{"formula": "tetragonal Sr3HfTi2O9", "sg": "P4/mmm", "case": "+0.5% equibiaxial strain in (100)", "xc": "r2SCAN", "volume [Å^3/atom]": 12.7}
{"formula": "cubic Mg3P2", "sg": "Pn-3m", "case": "(111)-plane biaxial strain: +1.5%, cell clamped out of plane", "xc": "PBE", "wavenumber of the lowest-lying optical phonon at the Brillouin zone centre (negative if imaginary) [1/cm]": 25.85}
{"formula": "hexagonal YLuO3", "sg": "P63/mmc", "xc": "PBE", "volume [Å^3/atom]": 14.8}
{"formula": "WSb2", "sg": "Fdd2", "xc": "PBEsol", "calculated band-gap energy [eV]": 0.00}
{"formula": "1T-TiTe2", "case": "+1% equibiaxial strain in (0001)", "xc": "PBE+D3(BJ)", "electronic DOS in a window of about ±0.2 eV centered on the Fermi energy [states/eV per atom]": 0.470, "average Fermi velocity [10⁵ m/s]": 4.380, "ΔE vs. the undeformed cell [meV/atom]": 1.624, "direction-averaged in-plane stress σ_ip (positive for tension) [GPa]": 0.978}
{"formula": "TiTa5Ru6", "sg": "P2/m", "case": "at 12 GPa", "xc": "r2SCAN", "electronic DOS in a window of about ±0.4 eV centered on the Fermi energy [states/eV per atom]": 0.542}
{"formula": "tetragonal Ca2TiSnO6", "sg": "I4/m", "xc": "r²SCANh", "calculated min. direct gap [eV]": 4.791}
{"formula": "rocksalt TiN", "experimental value": "bulk modulus 325 GPa (cubic)", "xc": "LDA", "K_0 [GPa]": 326}
{"formula": "TaRe", "sg": "Cmmm", "case": "+0.5% uniaxial strain along [010]", "xc": "LDA", "longest Ta–X distance (X = first-shell neighbor) [Å]": 2.756, "mean strain normal to the load axis [%]": -0.144}
{"formula": "alpha-Bi2SeO5", "sg": "Aem2", "case": "+0.8% equibiaxial strain in (001)", "xc": "PBE0", "remark": "doubtful: the step to a band edge, which was taken from another method's bands, may not hold here", "calculated min. direct gap [eV]": 4.785}
{"formula": "La2CrFeO6", "sg": "P4/mmm", "xc": "PBE", "remark": "not the ground state", "enthalpy of formation [eV/atom]": -2.54}
{"formula": "orthorhombic CoCdB2", "sg": "Amm2", "xc": "MACE-MPA-0 (machine-learned potential)", "remark": "without LO-TO splitting", "top zone-centre optical mode [1/cm]": 1092}
{"formula": "trigonal InAl2Bi3", "sg": "P3m1", "xc": "LDA", "enthalpy of formation [eV/atom]": 0.16}
{"formula": "cubic HfGe", "sg": "Fm-3m", "xc": "PBE", "C44 [GPa]": 25.05, "Poisson's ratio (Voigt–Reuss–Hill average)": 0.313, "longitudinal wave speed c_L in a polycrystal [km/s]": 4.168, "S-wave velocity of the polycrystalline material [km/s]": 2.175, "Θ_D (elastic) [K]": 266.3}
{"formula": "hexagonal CeZn5", "sg": "P6/mmm", "case": "+2.4% equibiaxial strain in (11-20)", "xc": "PBEsol", "max. atomic spin moment m_s [Bohr magnetons]": 0.513, "ΔE vs. the undeformed cell [meV/atom]": 7.727, "direction-averaged in-plane stress σ_ip (positive for tension) [GPa]": 3.297}
{"formula": "monoclinic FePtGe2", "sg": "P21", "case": "(001)-plane biaxial strain: +2.4%, cell clamped out of plane", "xc": "WC", "magnetic moment [μB per atom]": 0.00}
{"formula": "stishovite (SiO2)", "sg": "P42/mnm", "xc": "non-SCC DFTB (tight binding)", "E − E(P6422) [meV/atom]": 160.7}
{"formula": "Fe3Co5", "sg": "Pmm2", "xc": "MACE-MPA-0 (machine-learned potential)", "remark": "without LO-TO splitting", "top zone-centre optical mode [1/cm]": 273}
{"formula": "tetragonal TiVO4", "sg": "I-4m2", "case": "starting structure Pmn2_1", "xc": "r2SCAN", "remark": "doubtful: it includes the strain energy of another functional's geometry", "E − E(Pmc21) [meV/atom]": -9.22}
{"formula": "trigonal Cd2AsBr", "sg": "P3m1", "xc": "PBEsol+D3(BJ)", "remark": "without LO-TO splitting", "top zone-centre optical mode [1/cm]": 208}
{"formula": "trigonal In4Se3S", "sg": "P3m1", "case": "-2% equibiaxial strain in (0001)", "xc": "PBE0@PBE", "calculated min. direct gap [eV]": 2.142}
{"formula": "hexagonal Mn4AsP3", "sg": "P-6m2", "xc": "PBE", "magnetic moment [μB per atom]": 1.07}
{"formula": "InLi7O4", "sg": "Pmmm", "xc": "MACE-MPA-0 (machine-learned potential)", "wavenumber of the lowest-lying optical phonon at the Brillouin zone centre (negative if imaginary) [1/cm]": -46.02}
{"formula": "orthorhombic CoAgCu2", "sg": "Pmm2", "xc": "PET-OMat-S (machine-learned potential)", "volume [Å^3/atom]": 13.2}
{"formula": "cubic Ag2O", "sg": "Pn-3m", "case": "-1.6% biaxial strain in the (001) plane", "experimental value": "unstrained Ag2O (Pn-3m): volume 17.50 Å³/atom (diffraction)", "xc": "PET-OMAD-S+D3(BJ) (machine-learned potential)", "volume [Å^3/atom]": 16.9}
{"formula": "orthorhombic MgZn2O3", "sg": "Cmc21", "xc": "PBEsol+D3(BJ)", "electron effective mass [m_0]": 0.23}
{"formula": "HfSSe", "case": "2D slab", "xc": "PBEsol", "cell length a [Å]": 3.655, "mean nearest-neighbour distance [Å]": 2.574, "distance between the outermost atomic planes [Å]": 3.019}
{"formula": "trigonal Hg3Te2S", "sg": "P-3m1", "xc": "LDA", "remark": "doubtful", "electronic DOS in a window of about ±0.2 eV centered on the Fermi energy [states/eV per atom]": 0.479}
{"formula": "monoclinic GaAl3N4", "sg": "Cm", "xc": "PBE", "remark": "doubtful: it includes the strain energy of another functional's geometry", "energy difference ΔE with respect to the Pm arrangement having 33% dissimilar-atom pairs [meV/atom]": 0.559}
{"formula": "monoclinic Ge3Si3N8", "sg": "C2", "case": "ε = +3.6% along [100], all other strain components zero", "xc": "HSE06@PBE", "calculated band-gap energy [eV]": 3.73}
{"formula": "B2 WMo", "sg": "Pm-3m", "xc": "AM05", "remark": "without LO-TO splitting", "top zone-centre optical mode [1/cm]": 192}
{"formula": "hexagonal close-packed La", "experimental value": "La (Fm-3m): volume 37.03 Å³/atom (diffraction)", "xc": "PBEsol", "volume [Å^3/atom]": 34.7}